Calculated properties

At the r2SCAN+rVV10 level, stannite Cu2HgSiTe4 [I-42m] shows a mean atomic volume of 27.5 Å³ per atom.
According to DFT (r2SCAN), Hf4SnC3 [P63/mmc] has a mean atomic volume of 14.9 Å³ per atom.
At the DFT (r2SCAN) level, Sc4ZrO [C2/c] shows a mean atomic volume of 19.9 Å³ per atom.
According to hybrid DFT (HSE06), LiGe3SbTe5 [P1] has a mean atomic volume of 28.2 Å³ per atom.
At the r2SCAN+U level, NaSr9Fe5Mo5O30 [I-4] shows a mean atomic volume of 12.2 Å³ per atom.
According to r2SCAN+rVV10, Pd5PbSe2 [I4/mmm] has a mean atomic volume of 18.4 Å³ per atom.
At the DFT (r2SCAN) level, AgZnInSe3 [C2221] shows a mean atomic volume of 26.2 Å³ per atom.
When SrPbO3 (Pnma) is measured, the volume is 14.54 Å³/atom (diffraction). According to r2SCAN+rVV10, SrPbO3 [Imma] has a mean atomic volume of 14.7 Å³ per atom.
According to r2SCAN+rVV10, ordered ZrI1.5Cl1.5 [Amm2] has a mean atomic volume of 33.9 Å³ per atom.
According to r2SCAN+rVV10, LaCuZnAs2 [P3m1] has a mean atomic volume of 20.9 Å³ per atom.
At the DFT (r2SCAN) level, KMgAs [P4/nmm] shows a mean atomic volume of 26.8 Å³ per atom.
In experiments on KNb3O8 (Cmcm), the volume is 14.91 Å³/atom (diffraction). At the DFT (r2SCAN) level, KNb3O8 (potassium triniobate) [Cmcm] shows a mean atomic volume of 15.1 Å³ per atom.
At the r2SCANh level, Ca7HgIn16O32 [P-43m] (no spin) shows a mean atomic volume of 14.2 Å³ per atom.
At the DFT (r2SCAN) level, Ho2Nb3Si4 [Pnma] shows a mean atomic volume of 17.9 Å³ per atom.
At the optB86b-vdW level, 1T-HfS2 [P-3m1] shows a mean atomic volume of 22.1 Å³ per atom.
According to DFT (r2SCAN), Cu2GeSeS2 [Cc] has a mean atomic volume of 19.3 Å³ per atom.